Computed values

MgZn2Te3 (Cm), Al_Mg center (site 2 of 2), 25% Al-doped; mBJ; computed largest eigenvalue gap in the neighborhood of the Fermi level 2.285 eV; computed ε(lowest unoccupied) − ε(highest occupied) 0.000 eV
ZrCoBi (F-43m); PBE0; computed largest eigenvalue gap in the neighborhood of the Fermi level 2.186 eV; computed ε(lowest unoccupied) − ε(highest occupied) 2.186 eV
ordered WSe1.75Te0.25 (P3m1), Sb_Se center (site 2 of 7), on 1 of 21 sublattice sites; PBE+D3(BJ); computed largest eigenvalue gap in the neighborhood of the Fermi level 0.520 eV; computed ε(lowest unoccupied) − ε(highest occupied) 0.000 eV
ordered ZnSe0.5Te0.5 (R3m), neutral V_Se center, 28 atoms/cell; DFT (PBE); computed largest eigenvalue gap in the neighborhood of the Fermi level 1.203 eV; computed ε(lowest unoccupied) − ε(highest occupied) 1.203 eV; vs experiment: undoped ZnSe0.5Te0.5 (alloy, F-43m): band gap = 2.3 eV
Ge4SSe2Te (Pm); PBE0@PBE; computed largest eigenvalue gap in the neighborhood of the Fermi level 1.451 eV; computed ε(lowest unoccupied) − ε(highest occupied) 1.451 eV
Pb2HfTiO6 (Pmm2), Cl_O center (next to 1 Hf and 1 Ti), 16.7% Cl-doped; DFT (PBE) (remark: doubtful: the run may have ended in a false, metastable or unconverged electronic or spin state); computed largest eigenvalue gap in the neighborhood of the Fermi level 2.657 eV
CuPt-ordered GaAlAs2 (R3m), Si substituting for Ga, 1 in 7; DFT (PBE); computed largest eigenvalue gap in the neighborhood of the Fermi level 0.813 eV; computed ε(lowest unoccupied) − ε(highest occupied) 0.000 eV
LiAlC2O6 (R-3), P_O center, on 1 of 24 sublattice sites; HSE06@PBE (remark: doubtful); computed largest eigenvalue gap in the neighborhood of the Fermi level 2.481 eV
thallium vanadium sulfide (Tl3VS4) (I-43m), Se_S center, on 1 of 16 sublattice sites; DFT (PBE); computed largest eigenvalue gap in the neighborhood of the Fermi level 1.782 eV; computed ε(lowest unoccupied) − ε(highest occupied) 1.782 eV; vs experiment: undoped Tl3VS4 (cubic, I-43m): band gap = 1.76 eV (photoconductivity)
GaAl4P2Sb3 (Cm), As substituting for P (site 1 of 2), 1 in 6; HSE06@PBE; computed largest eigenvalue gap in the neighborhood of the Fermi level 0.912 eV; computed ε(lowest unoccupied) − ε(highest occupied) 0.912 eV
yttrium niobate (YNbO4) (P2_1); r2SCAN meta-GGA; computed largest eigenvalue gap in the neighborhood of the Fermi level 3.021 eV; computed ε(lowest unoccupied) − ε(highest occupied) 3.021 eV; vs experiment: YNbO4 (monoclinic fergusonite, C2/c): band gap = 4.55 eV (powder, UV-vis diffuse reflectance)
rock salt rubidium fluoride (Fm-3m); DFT-LDA; computed largest eigenvalue gap in the neighborhood of the Fermi level 5.379 eV; computed ε(lowest unoccupied) − ε(highest occupied) 5.379 eV; vs experiment: band gap = 10.3 eV (NaCl structure)
1T-HfS2 (P-3m1), P substituting for S, under +1.6% of biaxial strain in the (0001) plane, 1 in 18; PBE+D3(BJ); computed largest eigenvalue gap in the neighborhood of the Fermi level 0.621 eV; computed ε(lowest unoccupied) − ε(highest occupied) 0.000 eV; vs experiment: undoped HfS2 (1T layered, P-3m1): band gap = 2.0 eV
CuAu-ordered Ga0.5Al0.5N (P-4m2), Mg_Al center, on 1 of 8 sublattice sites; DFT-LDA; computed largest eigenvalue gap in the neighborhood of the Fermi level 2.686 eV; computed ε(lowest unoccupied) − ε(highest occupied) 0.000 eV
ScAlO3 (R32); HSE06 hybrid DFT; computed largest eigenvalue gap in the neighborhood of the Fermi level 6.296 eV; computed ε(lowest unoccupied) − ε(highest occupied) 6.296 eV
Ga3Al2As4Sb (Cm), neutral V_Al center (next to 4 As), 30 atoms/cell; HSE06 hybrid DFT (remark: doubtful: the moment doesn't fit the electron count, so bands are partly filled on this k-mesh); computed largest eigenvalue gap in the neighborhood of the Fermi level 0.339 eV; computed ε(lowest unoccupied) − ε(highest occupied) 0.000 eV; total magnetic moment per cell 1.365 μB; maximum atom-resolved spin moment 0.169 μB
Sc2Ge2Te5 (P-3m1); HSE06 hybrid DFT; computed largest eigenvalue gap in the neighborhood of the Fermi level 1.031 eV; computed ε(lowest unoccupied) − ε(highest occupied) 1.031 eV
molybdenite (molybdenum disulfide) (P6_3/mmc); HSE06@PBE; computed largest eigenvalue gap in the neighborhood of the Fermi level 1.412 eV; computed ε(lowest unoccupied) − ε(highest occupied) 1.412 eV
silica (SiO2) (P-1); HSE06@PBE; computed largest eigenvalue gap in the neighborhood of the Fermi level 7.475 eV; computed ε(lowest unoccupied) − ε(highest occupied) 7.475 eV; vs experiment: SiO2 (amorphous): band gap = 8.9 eV (approximate)
pyrargyrite (silver thioantimonite) (R3c), neutral V_Sb center, 28 atoms/cell; DFT (PBEsol); computed largest eigenvalue gap in the neighborhood of the Fermi level 1.101 eV; computed ε(lowest unoccupied) − ε(highest occupied) 0.000 eV; vs experiment: undoped Ag3SbS3 (R3c): band gap = 1.9 eV (approximate)
boron nitride (BN) (Fmm2); HSE06 hybrid DFT; computed largest eigenvalue gap in the neighborhood of the Fermi level 4.640 eV; computed ε(lowest unoccupied) − ε(highest occupied) 4.640 eV; vs experiment: BN (hexagonal, P63/mmc): band gap = 5.8 eV (298 K)
antimony triiodide (SbI3) (P-31m), neutral Li_i center, 24 atoms/cell; PBE+D3(BJ); computed largest eigenvalue gap in the neighborhood of the Fermi level 1.737 eV; computed ε(lowest unoccupied) − ε(highest occupied) 0.000 eV; vs experiment: undoped SbI3 (R-3): band gap = 2.2 eV
tungsten dioxide (WO2), P_O center in a sheet, 4.17% P-doped; HSE06 hybrid DFT; computed largest eigenvalue gap in the neighborhood of the Fermi level 1.503 eV; computed ε(lowest unoccupied) − ε(highest occupied) 0.000 eV
O3-NaRhO2 (R-3m); LDA (VWN); computed largest eigenvalue gap in the neighborhood of the Fermi level 1.131 eV; computed ε(lowest unoccupied) − ε(highest occupied) 1.131 eV; vs experiment: band gap = 1.8 eV (298 K, UV-vis diffuse reflectance)
LaCu2InO4 (C2/m), biaxially strained by +2% in the ordered crystal's own (001) plane; HSEsol; computed largest eigenvalue gap in the neighborhood of the Fermi level 2.083 eV; computed ε(lowest unoccupied) − ε(highest occupied) 2.083 eV
Ga4AlP5 (Cm); DFT-LDA; computed largest eigenvalue gap in the neighborhood of the Fermi level 1.570 eV; computed ε(lowest unoccupied) − ε(highest occupied) 1.570 eV
Li2PdO2 (Immm), N substituting for O, 6.25% N; DFT (PBEsol) (remark: doubtful); computed largest eigenvalue gap in the neighborhood of the Fermi level 0.446 eV
Hf3ZrO8 (Pmm2); PBE0; computed largest eigenvalue gap in the neighborhood of the Fermi level 6.875 eV; computed ε(lowest unoccupied) − ε(highest occupied) 6.875 eV
ordered Mg0.8Zn0.2S (C2/m), neutral V_S center (next to 6 Mg), 30 atoms/cell; HSE06@PBE; computed largest eigenvalue gap in the neighborhood of the Fermi level 1.494 eV; computed ε(lowest unoccupied) − ε(highest occupied) 1.125 eV
Al2TaNbN4O2 (P1), neutral V_Al center (site 1 of 2), 30 atoms/cell; HSE06+D3(BJ); computed largest eigenvalue gap in the neighborhood of the Fermi level 1.771 eV; computed ε(lowest unoccupied) − ε(highest occupied) 0.571 eV; total magnetic moment per cell 3 μB; maximum atom-resolved spin moment 0.576 μB
MgCd2ZnSe4 (I-4), Al_Mg center, on 1 of 4 sublattice sites; r2SCAN meta-GGA; computed largest eigenvalue gap in the neighborhood of the Fermi level 1.518 eV; computed ε(lowest unoccupied) − ε(highest occupied) 0.000 eV
ordered Mg0.5Zn0.5O (I4_1/amd), neutral V_Mg center, 32 atoms/cell; DFT (PBEsol) (remark: doubtful: the moment doesn't fit the electron count, so bands are partly filled on this k-mesh); computed largest eigenvalue gap in the neighborhood of the Fermi level 2.063 eV; computed ε(lowest unoccupied) − ε(highest occupied) 0.000 eV; vs experiment: Mg0.5Zn0.5O (alloy): band gap = 4.5 eV (film, metastable solid solution)